Computed values

ordered Ga0.4Al0.6As0.8Sb0.2 (space group Cm), Sn-for-Al substitution (next to 3 As and 1 Sb), 1/9 substitution; DFT (PBEsol); lattice constant a 7.150 Å; b-axis length 4.127 Å; unit cell dimension c 16.90 Å; mean distance between the dopant and its 4 nearest neighbours 2.717 Å; change in cell volume per atom 2.208 %
layered Cs3Sb2I9; r2SCAN meta-GGA; lattice constant a 8.536 Å; unit cell dimension c 10.51 Å; mass density 4.470 g/cm^3; average distance from each atom to its closest neighbor 3.241 Å; avg. distance from Sb to its 6 NNs 3.025 Å [expt.: a = 8.46, c = 10.398 Å (X-ray diffraction)]
indium copper oxide InCu7O4 (space group C2/m), F-for-O substitution (3-fold site), 1/8 substitution; r2SCAN meta-GGA; lattice constant a 6.042 Å; b-axis length 5.945 Å; unit cell dimension c 9.451 Å; mean distance between the dopant and its 3 nearest neighbours 2.068 Å; change in cell volume per atom -1.406 %
BiSnSbTe4 (space group C2/m), Ag-for-Sn substitution, 1/6 substitution; r2SCAN+rVV10; lattice constant a 7.557 Å; b-axis length 4.360 Å; unit cell dimension c 27.83 Å; mean distance between the dopant and its 6 nearest neighbours 3.033 Å; change in cell volume per atom -2.041 %
Fe5Co (space group Cmmm); DFT (PBE); lattice constant a 2.833 Å; b-axis length 4.019 Å; unit cell dimension c 12.06 Å
barium calcium iridium oxide Ba2CaIrO6 (space group Fm-3m), Sr-for-Ba substitution, 1/6 substitution; DFT-LDA; lattice constant a 8.230 Å; mean distance between the dopant and its 12 nearest neighbours 2.891 Å; change in cell volume per atom -0.867 %
Cd3S2Se (space group C2), Te-for-Se substitution, 1/4 substitution; DFT (PBE); lattice constant a 7.348 Å; b-axis length 4.130 Å; unit cell dimension c 9.758 Å; mean distance between the dopant and its 6 nearest neighbours 3.194 Å; change in cell volume per atom 2.342 %
SbAs (space group R3m); r2SCAN meta-GGA; lattice constant a 4.068 Å; unit cell dimension c 11.09 Å [expt.: a = 4.066, c = 10.889 Å (single crystal, 295 K, single-crystal X-ray diffraction)]
Pd (space group Fm-3m); DFT (PBE); lattice constant a 3.941 Å; mass density 11.55 g/cm^3; average distance from each atom to its closest neighbor 2.787 Å; shortest interatomic contact 2.787 Å [expt.: a = 3.891 Å, density = 11.97 g/cm³ (fcc, 293 K)]
barium nickel phosphide BaNi2P2 (space group I4/mmm); DFT (PBE); lattice constant a 3.954 Å; unit cell dimension c 11.96 Å; mass density 5.623 g/cm^3; average distance from each atom to its closest neighbor 2.480 Å; shortest interatomic contact 2.254 Å [expt.: a = 3.947, c = 11.82 Å]
scandium indium oxide ScIn3O6 (space group R3), Ca-for-Sc substitution, 1/4 substitution; r2SCAN meta-GGA; lattice constant a 5.500 Å; unit cell dimension c 14.63 Å; mean distance between the dopant and its 6 nearest neighbours 2.313 Å; change in cell volume per atom 1.555 %
ordered InP0.5As0.5 (space group P3m1); DFT (PBEsol); lattice constant a 4.219 Å; unit cell dimension c 6.934 Å; mass density 5.212 g/cm^3; average distance from each atom to its closest neighbor 2.571 Å; avg. distance from As to its 4 NNs 2.615 Å
Co (space group Fd-3m); DFT (PBEsol); lattice constant a 6.403 Å; mass density 8.947 g/cm^3; average distance from each atom to its closest neighbor 2.394 Å; shortest interatomic contact 2.264 Å [expt.: Co (hcp, P63/mmc): density = 8.85 g/cm³ (298 K)]
cobalt nickel silicide CoNiSi4 (space group R-3m), Cu-for-Ni substitution, 1/4 substitution; DFT (PBEsol); lattice constant a 3.783 Å; unit cell dimension c 18.57 Å; mean distance between the dopant and its 8 nearest neighbours 2.381 Å; change in cell volume per atom 1.071 %
Ga4AlP4As (space group Cm), Pb substituting for Ga (site 1 of 4), 1 in 12; r2SCAN meta-GGA; lattice constant a 6.806 Å; b-axis length 3.929 Å; unit cell dimension c 16.15 Å; mean distance between the dopant and its 4 nearest neighbours 2.672 Å; change in cell volume per atom 3.050 %
W-Mo compound WMo6 (space group C2/m); DFT (PBE); lattice constant a 18.19 Å; b-axis length 4.474 Å; unit cell dimension c 2.742 Å; mass density 11.37 g/cm^3; average distance from each atom to its closest neighbor 2.738 Å; angle between the a and c axes of the conventional cell 95.80 deg
Al6C3N2 (space group R-3m); DFT (PBE); lattice constant a 3.277 Å; unit cell dimension c 40.55 Å [expt.: a = 3.248, c = 40.03 Å (diffraction)]
PtNiAl3 (space group P3m1); r2SCAN meta-GGA; lattice constant a 4.109 Å; unit cell dimension c 5.049 Å
Bi2YO4Cl (space group P4/mmm); r2SCAN meta-GGA; lattice constant a 3.864 Å; unit cell dimension c 8.971 Å [expt.: a = 3.849, c = 8.885 Å (powder X-ray diffraction)]
ordered HfS1.5Te0.5 (space group P3m1); PBE+D3(BJ); lattice constant a 3.663 Å; unit cell dimension c 12.20 Å
magnesium zinc oxide Mg2ZnO3 (space group Pmmm); DFT (PBEsol); lattice constant a 2.996 Å; b-axis length 4.229 Å; unit cell dimension c 8.978 Å
GeSb2Se4, two-dimensional crystal, +2.4% in-plane biaxial strain; rev-vdW-DF2; lattice constant a 4.083 Å; distance between the outermost atomic planes 10.27 Å
zinc-blende Si0.5Ge0.5 (space group F-43m); DFT (PBEsol); lattice constant a 5.538 Å; mass density 3.939 g/cm^3; average distance from each atom to its closest neighbor 2.398 Å; closest contact distance among atoms other than hydrogen 2.398 Å
Mg-Tl-Al compound Mg17Tl6Al6 (space group C2); DFT-LDA; lattice constant a 15.03 Å; b-axis length 10.68 Å; unit cell dimension c 10.67 Å